DFT results

[r2SCAN+rVV10] tetragonal lithium barium mercury antimonide (Li3Ba2HgSb4) (No. 115): volume = 26.6 Å3/atom
[r2SCAN] orthorhombic barium calcium titanium oxide (BaCaTi2O6) (No. 38): volume = 12.7 Å3/atom
[r2SCAN+rVV10] monoclinic C7H2NBr3 (No. 11): volume = 16.0 Å3/atom; vs observed: volume = 16.62 Å³/atom (173 K, diffraction)
[r2SCAN] La3PtAu3 (C2/m): volume = 26.1 Å3/atom
[r2SCAN+rVV10] triclinic C24H20N4O4 (No. 2): volume = 9.2 Å3/atom
[r2SCAN] orthorhombic MgIn6Ga2 intermetallic (No. 71): volume = 24.3 Å3/atom
[r2SCAN+rVV10] C13H19Cl2NO (P-1): volume = 9.3 Å3/atom
[r2SCAN] rhombohedral TiNb2In2 intermetallic (No. 166): volume = 19.1 Å3/atom
[r2SCAN] orthorhombic MgAgZnGa2 intermetallic (No. 63): volume = 17.5 Å3/atom
[r2SCAN] hexagonal SrIr3Sn2 intermetallic (No. 191): volume = 20.3 Å3/atom
[r2SCAN+rVV10] Fr4OsO4 (I4/m): volume = 25.5 Å3/atom
[r2SCAN+U+rVV10] monoclinic rubidium copper trichloride (No. 15): volume = 24.7 Å3/atom; vs observed: RbCuCl3 (Pbcn): volume = 25.63 Å³/atom (diffraction)
[r2SCAN+rVV10] orthorhombic cesium nickel telluride (Cs2Ni3Te4) (No. 69): volume = 30.6 Å3/atom
[r2SCAN+U+rVV10] KAgFeCl5 (C2/c): volume = 27.2 Å3/atom
[r2SCAN] cubic VFe4Ir intermetallic (No. 216): volume = 12.6 Å3/atom
[r2SCAN+rVV10] monoclinic CaN2I2 (No. 12): volume = 33.8 Å3/atom